{"formula": "ScO₂", "sg": "C2/m", "case": "(001) in-plane biaxial strain of +2.4%", "xc": "PBEsol", "volume per atom [Å³ per atom]": 10.6}
{"formula": "ordered Ta₀.₂₅Nb₀.₇₅Ni₂Cu", "sg": "Fmm2", "xc": "PET-OMat-S (machine-learned potential)", "volume per atom [Å³ per atom]": 12.7}
{"formula": "ordered Ge₀.₈₇₅Si₀.₁₂₅", "sg": "Cm", "xc": "PBEsol", "volume per atom [Å³ per atom]": 22.6}
{"formula": "Hg₂PoTe", "sg": "P4/mmm", "xc": "PET-MAD-S 1.6 (machine-learned potential)", "volume per atom [Å³ per atom]": 29.3}
{"formula": "OsRuRh₈", "sg": "P2/m", "case": "(100) in-plane biaxial strain of -2%", "xc": "HSE06", "volume per atom [Å³ per atom]": 13.1}
{"formula": "CH₈N₄O₄Te", "sg": "P1̄", "case": "(100) in-plane biaxial strain of +2%", "xc": "r2SCAN+D3(BJ)", "volume per atom [Å³ per atom]": 9.4}
{"formula": "Li₂RhGa", "sg": "F4̄3m", "case": "(001) in-plane biaxial strain of +1.2%", "xc": "HSE12s", "volume per atom [Å³ per atom]": 13.1, "experimental value": "unstrained Li2RhGa (F-43m): volume 13.72 Å³/atom (diffraction)"}
{"formula": "CaFeNiSi₂", "sg": "C2", "xc": "r2SCAN", "volume per atom [Å³ per atom]": 15.0}
{"formula": "ScSb₃Se₆", "sg": "R3̄m", "xc": "rev-vdW-DF2", "volume per atom [Å³ per atom]": 26.5}
{"formula": "AgPtB", "sg": "P3̄m1", "case": "[112̄0] axis strained uniaxially by -2%", "xc": "PET-OMAD-S (machine-learned potential)", "volume per atom [Å³ per atom]": 13.1}
{"formula": "Ba3Mn2FeO9", "sg": "P3m1", "case": "-1.5% biaxial strain in the (0001) plane", "xc": "r2SCAN", "volume per atom [Å³ per atom]": 11.9}
{"formula": "KCO₂H", "sg": "Cmcm", "case": "(100) in-plane biaxial strain of +1%", "xc": "r2SCAN", "volume per atom [Å³ per atom]": 13.8}
{"formula": "HgTe", "sg": "P63/mmc", "xc": "r2SCAN", "remark": "doubtful: it relaxed to a cell whose proportions differ from the given one's by over 8%", "volume per atom [Å³ per atom]": 36.5, "experimental value": "HgTe (F-43m): volume 33.50 Å³/atom (diffraction)"}
{"formula": "ordered Zn₀.₆Cd₀.₂Hg₀.₂Se₀.₂Te₀.₈", "sg": "Pm", "case": "[010] axis strained uniaxially by -3%", "xc": "r2SCAN", "volume per atom [Å³ per atom]": 29.6}
{"formula": "Ge₂SiN₄", "sg": "I4̄2d", "case": "[001] axis strained uniaxially by +1%", "xc": "PET-OMAD-S (machine-learned potential)", "volume per atom [Å³ per atom]": 10.7}
{"formula": "ordered In₀.₇₅Ga₀.₂₅Sb", "sg": "I4̄2m", "xc": "PET-MAD-S 1.6 (machine-learned potential)", "volume per atom [Å³ per atom]": 33.4}